DFT results

Calculations on Sc5GaN6 (C2/m) with PET-OMAD-S (machine-learned potential) yield a Hill-averaged shear modulus G_H of 139.6 GPa, a Young's modulus (Voigt–Reuss–Hill average) of 337.8 GPa, an isotropic Poisson ratio (VRH) of 0.210, a polycrystalline longitudinal sound velocity of 8.885 km/s, a polycrystalline shear wave velocity of 5.382 km/s and a θ_D from the mean sound velocity of 799.4 K.
Calculations on RuPt2Ni3Si3 (Amm2) with SevenNet-l3i5 (machine-learned potential) yield a Hill-averaged shear modulus G_H of 55.31 GPa and a Young's modulus (Voigt–Reuss–Hill average) of 153.6 GPa.
With MACE-MPA-0 (machine-learned potential), we obtain for Co5Ag6Cu (P3m1) a Hill-averaged shear modulus G_H of 40.33 GPa, a Young's modulus (Voigt–Reuss–Hill average) of 108.3 GPa, a stiffness matrix element C11 of 195.2 GPa, a stiffness matrix element C12 of 107.7 GPa, a stiffness matrix element C13 of 62.31 GPa and a stiffness matrix element C33 of 183.2 GPa.
Calculations on rock-salt TiN (Fm-3m) with MACE-MPA-0 (machine-learned potential) yield a Hill-averaged shear modulus G_H of 163.9 GPa, a Young's modulus (Voigt–Reuss–Hill average) of 401.4 GPa, a stiffness matrix element C11 of 542.7 GPa, a stiffness matrix element C12 of 92.25 GPa, a stiffness matrix element C44 of 132.3 GPa and an isotropic Poisson ratio (VRH) of 0.224. In experiments on it, the shear modulus is 173 GPa (Brillouin scattering), the Young's modulus is 350 GPa, the C11 is 631 GPa (cubic), the C12 is 165 GPa (cubic), the C44 is 163 GPa (cubic) and the Poisson's ratio is 0.222 (ceramic, hot isostatically pressed at 180 MPa, about 99.3% dense, vibrating discs).
With SevenNet-0 (machine-learned potential), we obtain for Cd3Cu4O7 (Imm2) a Hill-averaged shear modulus G_H of 23.93 GPa, a Young's modulus (Voigt–Reuss–Hill average) of 65.89 GPa, an isotropic Poisson ratio (VRH) of 0.377, a polycrystalline longitudinal sound velocity of 4.212 km/s, a polycrystalline shear wave velocity of 1.875 km/s and a θ_D from the mean sound velocity of 273.2 K.
Calculations on w-InN with GFN1-xTB (tight binding) yield a Hill-averaged shear modulus G_H of 28.58 GPa, a Young's modulus (Voigt–Reuss–Hill average) of 76.28 GPa, a stiffness matrix element C11 of 118.8 GPa, a stiffness matrix element C12 of 56.96 GPa, a stiffness matrix element C13 of 52.33 GPa and a stiffness matrix element C33 of 130.9 GPa. In experiments on it, the C12 is 104 GPa (298 K). In experiments on InN (P63mc), the C11 is 225 GPa (film, grazing-incidence inelastic x-ray scattering), the C13 is 108 GPa (film, grazing-incidence inelastic x-ray scattering) and the C33 is 265 GPa (film, grazing-incidence inelastic x-ray scattering).
With PET-MAD-S 1.6 (machine-learned potential), we obtain for Ta2V3CN4 (Cm) a Hill-averaged shear modulus G_H of 229.7 GPa and a Young's modulus (Voigt–Reuss–Hill average) of 548.4 GPa.
Calculations on MnNi2TiO6 (R3) with PET-OMat-S (machine-learned potential) yield a Hill-averaged shear modulus G_H of 84.85 GPa, a Young's modulus (Voigt–Reuss–Hill average) of 219.0 GPa, a stiffness matrix element C11 of 310.8 GPa, a stiffness matrix element C12 of 128.5 GPa, a stiffness matrix element C13 of 113.3 GPa and a stiffness matrix element C33 of 247.2 GPa.
With PET-OMat-S (machine-learned potential), we obtain for RbOs2S6 (Fd-3m) a Hill-averaged shear modulus G_H of 29.44 GPa, a Young's modulus (Voigt–Reuss–Hill average) of 75.38 GPa, a stiffness matrix element C11 of 94.62 GPa, a stiffness matrix element C12 of 38.35 GPa, a stiffness matrix element C44 of 30.35 GPa and an isotropic Poisson ratio (VRH) of 0.280.
With MACE-MPA-0 (machine-learned potential), we obtain for Zr4ZnPbC2 (P-6m2) a Hill-averaged shear modulus G_H of 57.17 GPa, a Young's modulus (Voigt–Reuss–Hill average) of 145.9 GPa, a stiffness matrix element C11 of 219.8 GPa, a stiffness matrix element C12 of 92.68 GPa, a stiffness matrix element C13 of 58.41 GPa and a stiffness matrix element C33 of 149.1 GPa.
Calculations on rock-salt SnSb (Fm-3m) with PET-OMat-S (machine-learned potential) yield a Hill-averaged shear modulus G_H of 25.27 GPa, a Young's modulus (Voigt–Reuss–Hill average) of 64.57 GPa, a stiffness matrix element C11 of 124.5 GPa, a stiffness matrix element C12 of 10.39 GPa and a stiffness matrix element C44 of 13.60 GPa.
With PET-OMat-S (machine-learned potential), we obtain for Sn3C2Ge (P3m1) a Hill-averaged shear modulus G_H of 34.19 GPa, a Young's modulus (Voigt–Reuss–Hill average) of 88.88 GPa, a stiffness matrix element C11 of 113.8 GPa, a stiffness matrix element C12 of 37.12 GPa, a stiffness matrix element C13 of 60.36 GPa and a stiffness matrix element C33 of 133.4 GPa.
With PBE+D3, we obtain for gray selenium (Se) a Hill-averaged shear modulus G_H of 14.05 GPa, a Young's modulus (Voigt–Reuss–Hill average) of 34.12 GPa, a stiffness matrix element C11 of 23.90 GPa, a stiffness matrix element C12 of 6.61 GPa and a stiffness matrix element C13 of 18.60 GPa. In the lab, it shows a shear modulus of 9 GPa, a Young's modulus of 23.4 GPa (trigonal, isotropic value calculated from elastic data), a C11 of 19.8 GPa (single crystal), a C12 of 6.6 GPa (single crystal) and a C13 of 26.2 GPa (hexagonal, single crystal, 300 K).
Calculations on In2Ga2P3Sb (Cmm2) with PET-OMAD-S (machine-learned potential) yield a Hill-averaged shear modulus G_H of 30.42 GPa, a Young's modulus (Voigt–Reuss–Hill average) of 78.49 GPa, an isotropic Poisson ratio (VRH) of 0.290, a H_V (empirical estimate) of 4.593 GPa, a polycrystalline longitudinal sound velocity of 4.577 km/s and a polycrystalline shear wave velocity of 2.488 km/s.
Calculations on InAlP2 (P3m1) (on the lattice of InAlAs2) with PET-MAD-S 1.6 (machine-learned potential) yield a Hill-averaged shear modulus G_H of 36.10 GPa, a Young's modulus (Voigt–Reuss–Hill average) of 86.72 GPa, a stiffness matrix element C11 of 99.91 GPa, a stiffness matrix element C12 of 28.75 GPa, a stiffness matrix element C13 of 15.34 GPa and a stiffness matrix element C33 of 116.5 GPa.
With PET-MAD-S 1.6 (machine-learned potential), we obtain for Ga3NPAs (P3m1) a Hill-averaged shear modulus G_H of 48.93 GPa, a Young's modulus (Voigt–Reuss–Hill average) of 124.8 GPa, a stiffness matrix element C11 of 154.7 GPa, a stiffness matrix element C12 of 62.89 GPa, a stiffness matrix element C13 of 49.08 GPa and a stiffness matrix element C33 of 203.4 GPa.
With DFT (PBE), we obtain for InGaAlSb3 (P3m1) (remark: doubtful) a Hill-averaged shear modulus G_H of 23.74 GPa, a Young's modulus (Voigt–Reuss–Hill average) of 60.17 GPa, a stiffness matrix element C11 of 76.36 GPa, a stiffness matrix element C12 of 29.59 GPa, a stiffness matrix element C13 of 22.00 GPa and a stiffness matrix element C33 of 87.71 GPa.
With PW91, we obtain for rock-salt MgTe a Hill-averaged shear modulus G_H of 30.69 GPa, a Young's modulus (Voigt–Reuss–Hill average) of 75.04 GPa, a stiffness matrix element C11 of 90.62 GPa, a polycrystalline shear wave velocity of 2.568 km/s and a θ_D from the mean sound velocity of 281.7 K.
Calculations on CdZnSe2 (R3m) with DFT (r2SCAN) yield a Hill-averaged shear modulus G_H of 20.85 GPa, a Young's modulus (Voigt–Reuss–Hill average) of 55.74 GPa, a stiffness matrix element C11 of 87.25 GPa, a stiffness matrix element C12 of 40.60 GPa and a stiffness matrix element C13 of 38.45 GPa.
Calculations on ScBN2 (P4/mmm) (at 6 GPa) with SevenNet-0 (machine-learned potential) yield a Hill-averaged shear modulus G_H of 70.89 GPa, a Young's modulus (Voigt–Reuss–Hill average) of 190.2 GPa, a stiffness matrix element C11 of 315.5 GPa, a stiffness matrix element C12 of 107.2 GPa, a stiffness matrix element C13 of 162.3 GPa and a stiffness matrix element C33 of 310.3 GPa.
With MACE-MPA-0 (machine-learned potential), we obtain for Sr3BAsO3 (P63/mmc) a Hill-averaged shear modulus G_H of 39.71 GPa, a Young's modulus (Voigt–Reuss–Hill average) of 97.10 GPa, a stiffness matrix element C11 of 131.1 GPa, a stiffness matrix element C12 of 38.72 GPa, a stiffness matrix element C13 of 24.61 GPa and a stiffness matrix element C33 of 96.21 GPa.
With MACE-MPA-0 (machine-learned potential), we obtain for CaAl2PbO6 (P4/mmm) a Hill-averaged shear modulus G_H of 61.10 GPa, a Young's modulus (Voigt–Reuss–Hill average) of 158.4 GPa, a stiffness matrix element C11 of 204.8 GPa, a stiffness matrix element C12 of 93.81 GPa, a stiffness matrix element C13 of 91.07 GPa and a stiffness matrix element C33 of 203.9 GPa.
With PET-OMat-S (machine-learned potential), we obtain for Sc3SnN (Pm-3m) a Hill-averaged shear modulus G_H of 66.79 GPa, a Young's modulus (Voigt–Reuss–Hill average) of 164.8 GPa, a stiffness matrix element C11 of 196.0 GPa, a stiffness matrix element C12 of 56.69 GPa, a stiffness matrix element C44 of 64.95 GPa and an isotropic Poisson ratio (VRH) of 0.234.
Calculations on Ge2SSeTe2 (C2/m) with SevenNet-0 (machine-learned potential) (remark: doubtful: it relaxed to a cell whose proportions differ from the given one's by over 8%) yield a Hill-averaged shear modulus G_H of 12.00 GPa, a Young's modulus (Voigt–Reuss–Hill average) of 31.76 GPa, an isotropic Poisson ratio (VRH) of 0.323, a polycrystalline longitudinal sound velocity of 2.949 km/s, a polycrystalline shear wave velocity of 1.508 km/s and a θ_D from the mean sound velocity of 168.0 K.